formula & symmetry & case & measured & method & remark & result \\
\hline
zirconium platinum sulfide ZrPtS₄ & P2/c & - & - & MACE-MPA-0+D3(BJ) (machine-learned potential) & - & V/N 20.5 Å3/atom \\
intermetallic CoPdAu₂In & P3m1 & uniaxially strained by -1% along [0001] & - & DFT (PBEsol) & - & V/N 17.5 Å3/atom \\
RaP₂O₆ & P-31m & - & - & DFT (PBEsol) & - & lowest optical phonon frequency at Γ (imaginary shown as negative) 90.43 cm^-1; average ε_∞ 3.319; direction-averaged n(0) 1.822; birefringence (n_e − n_o) 0.005 \\
CO2 & Pa-3 & - & - & TASK & - & calculated electronic band gap 9.75 eV \\
C₁₄H₈Se₂ & P2₁/c & P = 3 GPa & - & r2SCAN+D3(BJ) & - & calculated smallest valence-to-conduction band gap at the same k-point 2.430 eV \\
rock-salt scandium(III) nitride & - & (001) biaxial strain, ε = +1% & unstrained ScN (rock-salt, Fm-3m): smallest direct gap = 2.1 eV & r2SCAN meta-GGA & - & calculated smallest valence-to-conduction band gap at the same k-point 1.305 eV \\
NpSO₅ & - & free-standing 2D crystal, strained +2.4% along both in-plane axes & - & HSE06 hybrid DFT & - & E_vac − E_VBM 8.41 eV \\
holmium iron boride HoFe₃B₂ & P6/mmm & - & - & LDA+U & doubtful: the cell isn't fully relaxed & DOS within ~0.2 eV of E_F 0.984 states/eV per atom; spin polarisation in the vicinity of the Fermi level -37.42 %; largest on-site spin moment 3.928 μ_B \\
1T-moly disulfide & - & P = 4 GPa & MoS2 (P-3m1) at ambient pressure: a = 3.19, c = 5.945 Å (single crystal, 293 K, single-crystal X-ray diffraction); MoS2 (hexagonal, molybdenite, P63/mmc) at ambient pressure: density = 5.06 g/cm³ (288 K) & r2SCAN+D3(BJ) & - & lattice parameter a 3.186 Å; cell parameter along the c axis 5.635 Å; crystallographic density D_x 5.365 g/cm³; average distance from each atom to its closest neighbor 2.401 Å; shortest bond length from Mo to its first coordination sphere 2.401 Å; first-shell Mo bond distance (max.) 2.401 Å \\
Ga₂BPAs₂ & Imm2 & - & - & vdW-DF-cx & - & electron effective mass m* 0.31 m_0 \\
intermetallic Mo₇Co₆ & R-3m & uniaxially strained by +1.5% along [1-100] & - & EAM (force field) & - & V/N 14.2 Å3/atom \\
strontium titanium nickel arsenide SrTiNiAs₂ & F222 & - & - & r2SCAN meta-GGA & - & crystallographic density D_x 5.571 g/cm³; average distance from each atom to its closest neighbor 2.608 Å; lattice parameter a 5.593 Å; unit-cell parameter b 12.82 Å; cell parameter along the c axis 17.17 Å \\
intermetallic TiLiAu & I4mm & keeping the TiPdAu lattice & - & DFT-LDA & - & DOS within ~0.2 eV of E_F 1.006 states/eV per atom; average Fermi velocity 1.314 10⁵ m/s; largest on-site spin moment 0.000 μ_B \\
intermetallic Co₇Pd₂ & P-31m & - & - & r2SCAN meta-GGA & - & V/N 11.9 Å3/atom \\
intermetallic Pd₈Al & I4/mmm & - & - & PET-OMat-S (machine-learned potential) & - & heat of formation -0.31 eV atom⁻¹ \\
intermetallic Mg₂PdAl & P4/mmm & uniaxially strained by -1.2% along [100] & - & DFT (PBEsol) & - & DOS within ~0.2 eV of E_F 0.345 states/eV per atom; average Fermi velocity 9.049 10⁵ m/s; energy relative to the unstrained structure 0.408 meV/atom; uniaxial stress (tension positive) -0.428 GPa \\